Calculated properties

[PBE+D3(BJ)] Na₂CuClBr₂ (space group P3m1) (remark: doubtful): hole effective mass (harmonic mean over directions) = 2.353 m_e
[PBE] CdMnSe₂ (space group R3̄m), -1.5% uniaxial strain along [0001]: near-Fermi-level density of states (DOS, window half-width ≈ 0.4 eV) = 0.139 states/eV per atom, maximum local spin moment = 4.255 μ_B, energy relative to the unstrained structure = 1.122 meV per atom, uniaxial stress (tension positive) = -1.094 GPa
[PBEsol] Cs2AuAgCl6 (space group Fm-3m): mean atomic volume = 26.2 Å3/atom; vs lab value: volume 28.53 Å³/atom (diffraction)
[PBE+D3(BJ)] defect chalcopyrite HgGa₂S₄, +1% uniaxial strain along [001]: hole effective mass (harmonic mean over directions) = 0.401 m_e
[PET-MAD-S 1.6+D3(BJ) (machine-learned potential)] Ca2Mg4SbBi3 (space group Cm): formation energy per atom = -0.76 eV atom⁻¹
[PET-OMat-S (machine-learned potential)] HFeSe₂ (space group Pnnm), +2% biaxial strain in the (001) plane: energy relative to the unstrained structure = 7.200 meV per atom, mean in-plane stress σ∥ (positive = tensile) = 3.780 GPa
[PBE] K₃Sb (space group P6₃/mmc): lowest optical-branch frequency at the BZ center (negative for an imaginary mode) = 36.23 cm-1
[PBEsol] Ba₂CaWSe₆ (space group I4/m): ρ_calc = 5.887 g/cm3, mean NN distance = 2.676 angstrom, lattice parameter along the a axis = 7.117 angstrom, unit-cell parameter c = 10.83 angstrom, mean first-shell distance at the Se site = 2.506 angstrom
[PET-OMAD-S (machine-learned potential)] Al₂PSb (space group R3m): mean atomic volume = 24.5 Å3/atom
[PBE] Ru5Ni (space group P-6m2): mean atomic volume = 13.4 Å3/atom
[LDA] VSnS₄ (space group P2/m), -0.8% uniaxial strain along [001]: near-Fermi-level density of states (DOS, window half-width ≈ 0.2 eV) = 0.445 states/eV per atom, spin polarisation in the vicinity of the Fermi level = 38.19 %, maximum local spin moment = 0.733 μ_B, energy relative to the unstrained structure = 0.474 meV per atom, uniaxial stress (tension positive) = -1.094 GPa
[PBE] ScAlO₃ (space group Cm): electron effective mass = 0.83 m_e
[HSEsol] WV2MoO10, sheet: computed energy gap = 2.55 eV
[LDA] Cd₂HgF₆ (space group Immm), +2% biaxial strain in the (100) plane: mean atomic volume = 13.0 Å3/atom
[HSE06@PBE] BiSb₃Se₆, 2D sheet: ionization energy = 5.87 eV
[r²SCAN] Bi₂SSeTe, 2D sheet, +1.5% biaxial strain in its plane (remark: doubtful): ionization energy = 6.27 eV
[PBEsol] W2CSi (space group R-3m), at 3 GPa: mean atomic volume = 12.5 Å3/atom
[HSE06@PBE] Ga8Se7S (space group Cm): computed energy gap = 1.57 eV
[GFN1-xTB (tight binding)] Ag₅FCl₄ (space group I4/mmm), +1% biaxial strain in the (100) plane: mean atomic volume = 22.1 Å3/atom
[PBE] ScAuGe (space group P6₃mc) (remark: doubtful): near-Fermi-level density of states (DOS, window half-width ≈ 0.2 eV) = 0.182 states/eV per atom
[GW (G₀W₀@LDA)] SnPbBr4 (space group P2/m), +5.4% shear strain between [010] and [001]: computed direct band gap = 3.228 eV
[PET-OMat-S (machine-learned potential)] HfSiO₄ (space group I4₁/amd), +2.25% shear strain between [100] and [001] (remark: without LO-TO splitting): highest optical phonon frequency at Γ = 992 cm-1; vs lab value: unstrained HfSiO4 (I41/amd): highest zone-centre phonon 1022 cm⁻¹ (powder, Raman spectroscopy)
[PBEsol] Ni₇Pt (space group Fm3̄m): near-Fermi-level density of states (DOS, window half-width ≈ 0.2 eV) = 1.601 states/eV per atom, spin polarisation in the vicinity of the Fermi level = -75.03 %, maximum local spin moment = 0.753 μ_B
[MS2] WSnSSe₃ (space group P3m1): near-Fermi-level density of states (DOS, window half-width ≈ 0.2 eV) = 0.318 states/eV per atom
[PBEsol] RuCoNiAl6 (space group P3m1), on the lattice of RuCoNiSi6: near-Fermi-level density of states (DOS, window half-width ≈ 0.2 eV) = 0.446 states/eV per atom
[PBEsol] 6H-ZnS, started as P63mc (form 2): computed energy gap = 1.88 eV; vs lab value: band gap 3.84 eV (6H)
[PBE] CrNiTe₂ (space group P3̄m1), +1.5% uniaxial strain along [11-20]: near-Fermi-level density of states (DOS, window half-width ≈ 0.2 eV) = 0.652 states/eV per atom, mean magnitude of the group velocity on the Fermi surface = 3.876 10⁵ m/s, spin polarisation in the vicinity of the Fermi level = 34.53 %, maximum local spin moment = 2.666 μ_B, energy relative to the unstrained structure = 1.257 meV per atom, uniaxial stress (tension positive) = 1.097 GPa
[PBE] Li₇ZrO₆ (space group R3): near-Fermi-level density of states (DOS, window half-width ≈ 0.4 eV) = 0.396 states/eV per atom
[PBEsol] BaSrZr₂O₆ (space group Amm2), +2% biaxial strain in the (001) plane: electron effective mass = 0.50 m_e
[MACE-MPA-0 (machine-learned potential)] MgCdZnO3 (space group Cm): mean atomic volume = 13.7 Å3/atom
[LDA] zinc-blende SiGe, at 6 GPa (remark: without LO-TO splitting): highest optical phonon frequency at Γ = 438 cm-1; vs lab value: Si0.5Ge0.5 (diamond-type random alloy, Fd-3m): highest zone-centre phonon 490 cm⁻¹ (film, 300 K, Raman scattering)
[r²SCAN] NiPtAg₂Cu₄ (space group P4/mmm): near-Fermi-level density of states (DOS, window half-width ≈ 0.4 eV) = 0.382 states/eV per atom